## layered LiO₂Rh, -1% biaxial strain in the (0001) plane
GGA-PBE results
energy difference ΔE with respect to the unstrained lattice: 1.732 meV/atom
half-trace of the in-plane stress tensor (compression negative): -2.817 GPa

## Al₂NP in P3m1
GGA-PBEsol results
a: 3.458 Å
c: 5.772 Å
volumetric mass density: 2.749 g cm⁻³
⟨dNN⟩: 2.025 Å

## stishovite (O₂Si) in P4₂/mnm
DFT-LDA results
computed Eg: 5.54 eV
observed: optical gap = 8.75 eV (single crystal, 290 K, optical absorption threshold)

## Si₂Y in R3̄m, on the lattice of CaSi2
GGA-PBEsol results
ρab (phonon-limited, 300 K): 14.31 μΩ-cm
c-axis electron-phonon resistivity at 300 K: 29.32 μΩ-cm
total EPC strength λ: 0.251
electron mean free path at 300 K: 10.11 nm
observed: unstrained Si2Y (phase not stated): resistivity = 69 μΩ cm (298 K)